Calculated properties

crystal  space group  method  calculated band gap [eV]  experiment
ZnNH3I  #12  HSE06+D3  3.24  -
Be10P2Se7  #156  DD-r2SCANH with spin-orbit coupling  2.56  -
MgSnP2  I-42d  DD-RSH-CAM with spin-orbit coupling  2.28  -
Li2S2  #194  HSE06 hybrid DFT  2.08  -
PbNaSb  #186  HSE06 hybrid DFT  0.00  -
AlNaSiTe4  #23  r2SCAN+rVV10  0.80  -
AlGePo  #166  HSE06 hybrid DFT  0.62  -
Ge3Cl4F4  #5  r2SCAN+rVV10  2.96  -
GaCoTi  #189  r2SCAN meta-GGA  0.00  -
Ga2BaSiS6  #1  HSE06 hybrid DFT  3.75  Ga2BaSiS6 (alloy, R3): band gap 3.75 eV
Ga3Ca4Si5  #25  DFT (PBEsol)  0.00  -
Cd5Zr2S4Cl10  P-3m1  HSE06+D3  2.31  -